BEEF-vdW gives PbWF6 [R-3] (remark: doubtful: it includes the strain energy of another functional's geometry) a ΔHf of -2.36 eV/atom.
optB88-vdW gives Y4GaN5 [Immm] (on the lattice of Sc4GaN5) a calculated smallest direct gap of 0.475 eV.
PBEsol gives BaSrBiF [P4/nmm] an atomic volume of 31.7 A^3/atom.
r²SCAN gives VCa5O6 [C2/m, #12] (+2% uniaxial strain parallel to [010]) (remark: not the ground state) an atomic volume of 13.1 A^3/atom.
PBEsol predicts that Ga2S2Te [I4_1md, #109] (+1.5% biaxial strain in (110), no Poisson relaxation) has an E_strained − E_unstrained of 2.181 meV/atom and an average in-plane normal stress (+ tensile, − compressive) of 0.894 GPa.
PBE0-1/3 gives Cs5H3F2 [C2/m, #12] (-1.2% isotropic strain within the (001) plane) a calculated smallest direct gap of 5.166 eV.
HSE06 gives Cs2SCl4IBr [I4mm, #107] (remark: without LO-TO splitting) a highest optical phonon frequency at Γ of 334 cm^-1.
PBEsol predicts that SnIn2CuSr [I4mm, #107] has an elastic modulus C33 of 94.04 GPa, an elastic modulus C44 of 30.87 GPa, an isotropically averaged Drude plasma energy of 4.683 eV, a Drude ħω_p (ab-plane component) of 5.342 eV, a Drude plasma energy ħω_p along the c axis of 2.953 eV and a ⟨ρλ⟩ (orientational average) of 20.95 10⁻¹⁶ Ω m².
HSE06 gives Sn3GeO8 [P-4m2, #115] (+2% isotropic strain within the (110) plane) a calculated smallest direct gap of 3.082 eV.
PBEsol predicts that Sn3C2Ge [Imm2, #44] has an electronic DOS in a window of about ±0.2 eV centered on the Fermi energy of 0.109 states/eV per atom, a polycrystalline shear modulus in the Voigt-Reuss-Hill approximation of 54.35 GPa, a VRH Young's modulus of 136.6 GPa, a Poisson's ratio from the Hill-averaged bulk and shear moduli of 0.257, a hardness (Vickers, empirical estimate) of 8.208 GPa and a longitudinal wave speed cL in a polycrystal of 5.074 km s⁻¹.
vdW-DF2 predicts that Zn4MgSSe4 [R3m, #160] has a calculated energy gap of 0.87 eV.
HSE06 gives ZrGeO4 [I4_1/a, #88] (+4.5% isotropic strain within the (001) plane) a calculated smallest direct gap of 5.158 eV.
PBEsol predicts that ZnC4H4Se2S2 [C2, #5] has a ΔHf of 0.01 eV/atom.
r²SCAN gives ZnRh2Ba2 [R-3m, #166] a lattice parameter along the a axis of 4.512 Å, a cell parameter along the c axis of 28.23 Å, a mass density of 5.464 g/cm^3 and a mean nearest-neighbour (NN) spacing of 2.659 Å.
r2SCAN+rVV10 gives Sn3Ge6Si [R3m, #160] an electronic DOS in a window of about ±0.2 eV centered on the Fermi energy of 0.032 states/eV per atom.
HSE12s predicts that MoCo [Pm-3m, #221] (remark: not the ground state) has a magnetic moment per atom of 1.22 Bohr magnetons per atom.
HISS gives PtRu2 [Immm, #71] an atomic volume of 13.7 A^3/atom.
HSEsol gives Al2NiTi [P4/mmm, #123] an electronic DOS in a window of about ±0.2 eV centered on the Fermi energy of 0.323 states/eV per atom and a mean Fermi velocity ⟨vF⟩ of 5.633 10⁵ m/s.
SevenNet-l3i5 (machine-learned potential) predicts that Zn4TiHf [Pmmm, #47] (remark: without LO-TO splitting) has a highest optical phonon frequency at Γ of 238 cm^-1.
PET-OMat-S+D3(BJ) (machine-learned potential) gives MgHgS2 [Pmc21] a bulk modulus B of 58 GPa.
MACE-MPA-0 (machine-learned potential) gives Mo5Sc [C2/m, #12] (pressure: 6 GPa) an atomic volume of 16.0 A^3/atom.
PET-OMat-S (machine-learned potential) gives Pt2Ti3Si [P4/mmm, #123] (remark: without LO-TO splitting) a highest optical phonon frequency at Γ of 338 cm^-1.
PBEsol gives GaNiFe2 inverse Heusler alloy an atomic volume of 11.4 A^3/atom. In the lab, GaNiFe2 (Fm-3m) shows a volume of 12.07 Å³/atom (diffraction).
PBEsol predicts that Ag3HfF7 [Cm] has a Debye temperature from elastic constants of 168.6 K.
PBEsol gives Zr4Ni4AlGaSb2 [I-4] an atomic volume of 17.7 A^3/atom.
PET-MAD-S 1.6 (machine-learned potential) predicts that roquesite (InCuS2) (pressure: 3 GPa) has an atomic volume of 20.4 A^3/atom. Experiment gives InCuS2 (I-42d) at ambient pressure a volume of 21.04 Å³/atom (diffraction).
PET-MAD-S 1.6 (machine-learned potential) predicts that Pb2SSe [I4_1/amd, #141] (remark: without LO-TO splitting) has a highest optical phonon frequency at Γ of 172 cm^-1.
r²SCAN gives InWTi2 [P4/mmm, #123] (+3% uniaxial strain parallel to [110]) a lowest q = 0 optical phonon frequency ν_opt (minus sign if imaginary) of 113.4 cm^-1.
r²SCAN predicts that Zr3As [Pm-3n] has a mass density of 7.134 g/cm^3, a mean nearest-neighbour (NN) spacing of 2.808 Å, a lattice parameter along the a axis of 5.454 Å and an avg. NN distance at the Zr site (14 neighbors) of 3.169 Å.
HSE06 predicts that Ta2Au2In [I4/mmm] (on the lattice of Ta2Rh2In) has a calculated energy gap of 0.00 eV.
r²SCAN predicts that HfK2Cl2I4 [C2/m, #12] (-2.4% uniaxial strain parallel to [001]) (remark: without LO-TO splitting) has a highest optical phonon frequency at Γ of 292 cm^-1.
PBEsol gives hcp Fe [P63/mmc] (+0.75% biaxial strain in the (11-20) plane) an electronic DOS in a window of about ±0.2 eV centered on the Fermi energy of 1.219 states/eV per atom, a mean Fermi velocity ⟨vF⟩ of 3.714 10⁵ m/s, an E_strained − E_unstrained of 2.238 meV/atom and an average in-plane normal stress (+ tensile, − compressive) of 5.029 GPa.